Simulation summary

Within DFT (r2SCAN), rhombohedral elemental gadolinium (0001) (R-3m) is found to have a work function of 3.66 eV. In experiments on Gd (P63/mmc), the work function is 3.3 eV ((0001) face, 295 K, angle-resolved photoemission with synchrotron radiation).
rhombohedral La3Pd4 (02-21) (R-3) was studied in r2SCAN+rVV10, where its work function equals 2.79 eV.
Within DFT (r2SCAN), hexagonal Al3IrTi2 (10-10) (P63/mmc) is found to have a work function of 4.00 eV.
Within DFT (r2SCAN), cubic Hf3MgN (110) (Pm-3m) is found to have a work function of 3.58 eV.
The (111) surface of Cu7Ag (Pmmm) was studied in DFT (r2SCAN), where its work function equals 4.53 eV.
tetragonal Fe4Ni3 (105) (I4/mmm) was studied in DFT (r2SCAN), where its work function equals 4.64 eV.
hexagonal Cu2HfSn (21-30) (P63/mmc) was studied in DFT (r2SCAN), where its work function equals 4.71 eV.
Within DFT (r2SCAN), the (105) surface of BaNi2Ge2 (I4/mmm) (no spin) is found to have a work function of 2.87 eV.
Within DFT (r2SCAN), orthorhombic Fe5Ni (131) (Cmmm) is found to have a work function of 4.79 eV.
Within DFT (r2SCAN), the (10-1) surface of TiV2C3 (C2/m) is found to have a work function of 4.03 eV.
Within DFT (r2SCAN), the (110) surface of Fe5Al4Si (P4/mmm) is found to have a work function of 4.56 eV.
orthorhombic Cu2SnTh2 (010) (Cmmm) was studied in DFT (r2SCAN), where its work function equals 4.24 eV.
orthorhombic Pt2Ru3Ta3 (111) (Pmmm) was studied in DFT (r2SCAN), where its work function equals 4.43 eV.
Within DFT (r2SCAN), orthorhombic Al2Mo (011) (Fddd) is found to have a work function of 4.70 eV.
Within DFT (r2SCAN), cubic Nb6PdRh (312) (Pm-3) is found to have a work function of 3.93 eV.
Within DFT (r2SCAN), cubic AlTa3 (211) (Pm-3n) is found to have a work function of 4.03 eV.
tetragonal B2Nb3 (211) (P4/mbm) was studied in DFT (r2SCAN), where its work function equals 3.88 eV. As measured, B2Nb3 (P4/mbm) has a work function of 3.3 eV (thermionic emission).
Within DFT (r2SCAN), the (111) surface of Sc12Co6In (Im-3) is found to have a work function of 3.80 eV.
Within r2SCAN+D4, orthorhombic AlCY (001) (Cmcm) is found to have a work function of 3.52 eV.
hexagonal Mn2Zr (11-22) (P63/mmc) was studied in DFT (r2SCAN), where its work function equals 3.88 eV.
orthorhombic B4HfTa2 (100) (Immm) was studied in DFT (r2SCAN), where its work function equals 4.05 eV.
The (112) surface of CaCu2Ge2 (I4/mmm) was studied in DFT (r2SCAN), where its work function equals 4.32 eV.
tetragonal Co2Pt3 (107) (I4/mmm) was studied in DFT (r2SCAN), where its work function equals 5.11 eV.
orthorhombic Ir3Si5Y2 (010) (Ibam) was studied in DFT (r2SCAN), where its work function equals 4.00 eV.